Computed values

crystal; space group; system; measured; theory; remark; result
intermetallic Ta2NbAl6; C222, No. 21; -; -; PBEsol; -; "density ρ 6.887 g/cc; mean NN distance 2.704 angstrom; cell parameter a 4.948 angstrom; unit cell dimension b 8.666 angstrom; length of lattice vector c 6.936 angstrom; mean distance d_avg of the 10 nearest atoms from the Al site 2.816 angstrom"
CrAlO2Cl2; Pmm2, No. 25; under uniaxial strain of -1.5% in the [010] direction; -; PBE; -; theoretical energy gap 0.96 eV
indium gallium aluminum nitride (InGaAlN3); Imm2, No. 44; -; -; MACE-MPA-0 (machine-learned potential); -; ΘD (elastic) 539.6 K
intermetallic In5Bi3; I4/mcm, No. 140; under uniaxial strain of -1% in the [110] direction; -; LDA; -; average transverse strain 0.380 %
hafnium zirconium titanium silicide (Hf2ZrTiSi4); Pm, No. 6; biaxially strained by -0.8% in the (010) plane; -; r2SCAN; -; "distance from Si to its farthest first-shell neighbor 2.879 angstrom; strain perpendicular to the (010) plane 0.595 %"
Ca4InBi; P4mm; -; -; PET-MAD-S 1.6 (machine-learned potential); -; "elastic tensor component C44 21.40 GPa; ν_VRH 0.256; polycrystalline longitudinal sound velocity 3.585 km s⁻¹; transverse wave speed cT in a polycrystalline solid 2.052 km s⁻¹; ΘD (elastic) 210.2 K"
zincblende Si0.5Ge0.5; -; -; -; PET-OMat-S (machine-learned potential); -; "VRH shear modulus G 53.24 GPa; VRH-averaged elastic modulus E 128.3 GPa; ΔE relative to Cm 7.59 meV per atom"
monoclinic Nb6C5; -; under uniaxial strain of -1.2% in the [100] direction; Nb6C5 (C2/m): a = 5.447, b = 9.435, c = 5.447 Å (diffraction, on the paper's own axes); PBE; -; "cell parameter a 5.429 angstrom; unit cell dimension b 9.517 angstrom; length of lattice vector c 5.492 angstrom; density ρ 7.666 g/cc; mean NN distance 2.147 angstrom; shortest C–X distance (X in the first shell) 2.110 angstrom"
ordered PbSe0.5Te0.5; -; two-dimensional structure; -; r2SCAN+rVV10; -; electron affinity χ 3.32 eV
hafnium oxide (HfO2); Pbca, No. 61; -; HfO2 (P21/c): highest zone-centre phonon 773 cm⁻¹ (Raman scattering); r2SCAN; without LO-TO splitting; maximum zone-center phonon frequency (no LO-TO splitting) 792 cm-1
barium zirconium tantalum oxide (Ba4Zr3TaO12); Im-3m, No. 229; -; -; MACE-MPA-0 (machine-learned potential); without LO-TO splitting; maximum zone-center phonon frequency (no LO-TO splitting) 653 cm-1
Ag5CuSn6; P-3m1; -1.5% biaxial strain in the (0001) plane; -; LDA; -; theoretical energy gap 0.00 eV